Simulation summary

## Sr<sub>2</sub>LuSbO<sub>6</sub> (C2/m), in the Sr<sub>2</sub>LuBiO<sub>6</sub> lattice
r2SCAN0 results
computed E<sub>g</sub> (direct): 6.175 eV

## SnSe<sub>2</sub> (I-42d)
HSE06 results
computed E<sub>g</sub> (direct): 2.210 eV
measured: SnSe2 (CdI2 type (C6), P-3m1): smallest direct gap = 1.62 eV (direct transition, optical absorption)

## HfZr<sub>4</sub>S<sub>3</sub>Se<sub>7</sub> (P3m1)
r2SCAN+rVV10 results
computed E<sub>g</sub> (direct): 1.185 eV

## Cs<sub>2</sub>CaCl<sub>2</sub>I<sub>2</sub> (I4/mmm), ε_[100] = -1.5%, uniaxial
HSE06 results
computed E<sub>g</sub> (direct): 5.417 eV

## Cs2Rb3H5 (C2/m)
HSE06 results
computed E<sub>g</sub> (direct): 3.665 eV

## PbSnS2 (R-3m), +1.5% biaxial strain in the (0001) plane
mBJ results
computed E<sub>g</sub> (direct): 0.566 eV

## GaAl<sub>6</sub>P<sub>4</sub>As<sub>3</sub> (R3m)
PBEsol results
computed E<sub>g</sub> (direct): 1.552 eV

## AgTaF6 (R-3m)
HSE06 results
computed E<sub>g</sub> (direct): 5.837 eV

## Al<sub>5</sub>P<sub>2</sub>AsBi<sub>2</sub> (I-4m2)
revTPSS results
computed E<sub>g</sub> (direct): 0.361 eV

## HfSnO<sub>4</sub> (Cmmm), at 3 gigapascals
HSE06 results
computed E<sub>g</sub> (direct): 4.280 eV

## Li6YLuAs4 (C2/m), +2% biaxial strain in the (100) plane
vdW-DF-cx results
remark: doubtful: the gap is so narrow that the bands may be crossed or inverted
computed E<sub>g</sub> (direct): 0.107 eV

## ordered Sn<sub>0.5</sub>Ge<sub>0.5</sub> (C2/m), at 4 gigapascals
HSEsol results
computed E<sub>g</sub> (direct): 0.549 eV

## SnGe3Si2N8 (R-3m)
LDA+SOC results
computed E<sub>g</sub> (direct): 1.262 eV

## MgS (P6<sub>3</sub>mc)
HSE06 results
computed E<sub>g</sub> (direct): 4.559 eV

## Sn<sub>3</sub>S<sub>2</sub>Se<sub>4</sub> (Cm), +1.5% biaxial strain in (001), no Poisson relaxation
HSE06+D3(BJ) results
computed E<sub>g</sub> (direct): 1.544 eV

## perovskite KTaO<sub>3</sub>, ε_[110] = +1.5%, uniaxial
HSE06 results
computed E<sub>g</sub> (direct): 4.049 eV
measured: unstrained KTaO3 (Pm-3m): smallest direct gap = 4.35 eV (single crystal, spectroscopic ellipsometry)